compound  symmetry  system  functional  remark  result  measured
CdPb4S5  R-3m  -  PET-MAD-S 1.6 (machine-learned potential)  -  second-order elastic constant C44 32.84 GPa; Poisson's ratio (Hill) 0.331; polycrystalline longitudinal sound velocity 3.535 km s⁻¹; v_t (polycrystal) 1.778 km s⁻¹; Debye temperature derived from elastic moduli 202.1 K  -
ZrPo  P63/mmc  +1% uniaxial strain along [1-100]  PBEsol+SOC  -  N(E) within ~0.2 eV of E_F 0.332 states/eV per atom; strain energy E_s 0.636 meV per atom; longitudinal stress in uniaxial tension (+) or compression (−) 0.829 GPa  -
InCuBr4  I-4  -  AM05  doubtful  hole eff. mass (directional harmonic avg.) 3.244 m_0  -
SnCd2S2Se  I4mm  +1.5% biaxial strain in the (110) plane  PBEsol  -  N(E) within ~0.2 eV of E_F 0.172 states/eV per atom; strain energy E_s 3.707 meV per atom; mean in-plane stress (negative in compression) 1.889 GPa  -
Ni4BGe  P4/mmm  -  HSE06  -  lowest Γ-point phonon frequency excluding acoustic modes (imaginary reported as negative) 128.1 1/cm  -
CuKRbAs  P21/m  -  HSE06  -  calculated electronic band gap 1.76 eV  -
TaAg2LiSe4  I-4  -1.5% uniaxial strain along [100]  PBEsol  -  calculated lowest direct bandgap 1.524 eV  -
PtSnS4  C2/m  -  MS2  -  hole eff. mass (directional harmonic avg.) 0.692 m_0  -
Cs3SbBr6  Fm-3m  -  r2SCAN  -  unit-cell parameter a 12.31 angstrom; calculated density 3.556 g/cm³; avg. NN distance r_NN 3.164 angstrom  -
AgIrLa  Imma  -  PET-MAD-S 1.6 (machine-learned potential)  -  K_0 108 GPa  -
SnV  I4/mmm  -  PBEsol+DMFT  -  largest persistent d-electron local moment in the paramagnet 0.321 Bohr magnetons; max. d-shell μ_inst 1.926 Bohr magnetons; mass enhancement m*/m 1.324  -
Mn3Nb2Ti  P4/mmm  +1.2% uniaxial strain along [001]  r2SCAN  -  calculated electronic band gap 0.00 eV  -
Co4FeV3  I4/mmm  -  PBEsol  -  polycrystalline longitudinal sound velocity 6.896 km s⁻¹; v_t (polycrystal) 3.682 km s⁻¹; Debye temperature derived from elastic moduli 552.5 K  -
AuCl3  P21/c  -1.5% uniaxial strain along [100], other dimensions held  GW (G₀W₀@r2SCAN)  -  calculated lowest direct bandgap 3.665 eV  -
FeCoSn  P63/mmc  -  PBEsol  -  net spin moment 1.03 Bohr magnetons per atom  saturation moment per atom 0.8567 μB (polycrystal, 5 K, SQUID magnetometry)
SnPb5S3Te3  P3m1  -  HSE06  -  energy at which optical absorption first reaches 10 per micrometre 1.571 eV; optical reflectivity at a wavelength of 589 nm 55.88 %; 589 nm refractive index 6.095; k (589 nm) 2.218; 193 nm refractive index 1.027; k (193 nm) 1.542  -
HfCu2MgTe4  I-42m  -  r2SCAN  -  electron effective mass m* 0.45 m_0  -
InCu3AuPd  P3m1  -  PET-OMat-S (machine-learned potential)  -  formation energy per atom -0.11 eV per atom  -
CoIrPt4Al8  C2/m  -2.4% biaxial strain in the (010) plane  PBEsol  -  N(E) within ~0.4 eV of E_F 0.192 states/eV per atom; strain energy E_s 18.52 meV per atom; mean in-plane stress (negative in compression) -8.746 GPa  -
Sn2Pd7InAu2  Cm  at 20 GPa  HSE06  -  N(E) within ~0.4 eV of E_F 0.275 states/eV per atom  -
Ga4Cu4Se7Te  P3m1  -  vdW-DF-cx  -  calculated electronic band gap 0.00 eV  -
γ-FeSi2  -  +4.5% shear strain between [110] and [001]  LDA  -  N(E) within ~0.2 eV of E_F 0.828 states/eV per atom; mean Fermi velocity ⟨v_F⟩ 4.120 10⁵ m/s  -
Rh2Co3  Fmmm  at 5 GPa  PBEsol  -  longest Co–X distance (X = first-shell neighbor) 3.028 angstrom; relative volume variation -1.982 %  -
Ni3Fe2V  P4/mmm  +2.4% biaxial strain in the (001) plane  MACE-MPA-0 (machine-learned potential)  -  strain energy E_s 11.81 meV per atom; mean in-plane stress (negative in compression) 6.313 GPa  -
Pd2B  Pnnm  -0.8% uniaxial strain along [010]  r2SCAN  -  N(E) within ~0.2 eV of E_F 0.264 states/eV per atom; strain energy E_s 0.196 meV per atom; longitudinal stress in uniaxial tension (+) or compression (−) -0.604 GPa  -
Ag4Pd5  I4/m  -  r2SCAN  -  mean atomic volume 16.0 Å3/atom  -
AlCo4Ti5  P4/mmm  -2% biaxial strain in the (110) plane  WC  -  largest local spin magnetic moment μ_spin 0.576 Bohr magnetons  -
Cu2HgGeS4  Pmn21  at 12 GPa  r2SCAN  -  calculated lowest direct bandgap 0.805 eV  Cu2HgGeS4 (high-temperature orthorhombic, Pmn21) at ambient pressure: band gap 1.6 eV
monoclinic Cu2GeS3  Cc  +1.12% shear strain between [001] and [010]  HSE06  -  avg. NN distance r_NN 2.244 angstrom; smallest first-neighbour distance of germanium 2.186 angstrom; longest Ge–X distance (X = first-shell neighbor) 2.330 angstrom  -
FeZr2Si2  C2/m  -1.5% uniaxial strain along [001]  LDA  -  calculated electronic band gap 0.00 eV  -
TaLaPb2O6  R-3  -  PBEsol  -  K_0 105 GPa  -
Pb3Cd4S6Se  R3m  -  SOGGA11  -  calculated lowest direct bandgap 1.873 eV  -